Calculations on hexagonal Laves phase Os2Sc with r²SCAN yield a volume of 16.5 Å³/atom.

Calculations on layered LiVO2 (R-3m) with PBEsol yield a spin moment of V of 1.01 μB.

Calculations on barium hexaboride (Pm-3m) with optB88-vdW yield an elastic constant C33 of 385 GPa, an elastic constant C44 of 108 GPa and an elastic constant C66 of 108 GPa.

Calculations on Zn2EuP2 (P-3m1) with HSE06+D3 yield a lattice constant a of 4.019 Å and a lattice constant c of 6.853 Å. In experiments on it, a = 4.078, c = 6.983 Å (15 K, powder XRD).

With r2SCANh, we obtain for orthorhombic gadolinium manganite a theoretical least direct gap of 1.35 eV.

Calculations on filled skutterudite CeFe4P12 (Im-3) (on the r2SCAN structure) with HISS yield a theoretical band gap of 1.11 eV. In the lab, it shows an optical gap of 0.23 eV (filled skutterudite, optical).

Calculations on USi2 (I41/amd) with r2SCAN0 yield a lattice constant a of 3.960 Å and a lattice constant c of 14.669 Å. Experiment gives USi2 (I41/amd) a = 3.922, c = 14.154 Å.

With HISS, we obtain for tantalum nickel sulfide (Cmcm) (on the r2SCAN+rVV10 structure) a theoretical band gap of 0.65 eV. Experimentally, Ta2NiS5 (Cmcm) has a band gap of 0.3 eV (single crystal, 15 K, electronic Raman scattering).

Calculations on hexagonal Laves phase Ru2Gd with PBE0 yield a volume of 18.0 Å³/atom.

Calculations on monoclinic double perovskite strontium yttrium niobate with revPBE+D3 (remark: of the electrons alone, at long wavelengths) yield a refractive index of 2.13 and a birefringence of 0.0122.

With r²SCAN, we obtain for Cd2EuP2 (P-3m1) a lattice constant a of 4.332 Å and a lattice constant c of 7.096 Å. In the lab, it shows a = 4.325, c = 7.177 Å (trigonal CaAl2Si2-type, 298 K, XRD).

With r2SCAN with independent particles and HSE06's gap, where absorption reaches 1 per μm, we obtain for sodium trihydrogen selenite (P2_1/c) (on the r2SCAN structure) (remark: by direct transitions alone, 0.16 eV above the indirect gap) a theoretical optical gap of 5.96 eV. When it is measured, the optical gap is 4.95 eV (α, single crystal, 293 K, optical absorption edge).

With optB88-vdW, we obtain for bcc lithium metal a lattice constant a of 3.424 Å. When it is measured, a = 3.49 Å (bcc).

With PBE+D3, we obtain for scheelite-type potassium periodate a volume of 17.6 Å³/atom. As measured, KIO4 (I41/a) has a volume of 17.49 Å³/atom (diffraction).

With PBE0, we obtain for perovskite potassium cobalt trifluoride a theoretical least direct gap of 5.94 eV.

With r²SCAN, we obtain for trinickel silicide (Pm-3m) a lattice constant a of 3.462 Å. In the lab, it shows a = 3.5 Å (L1_2).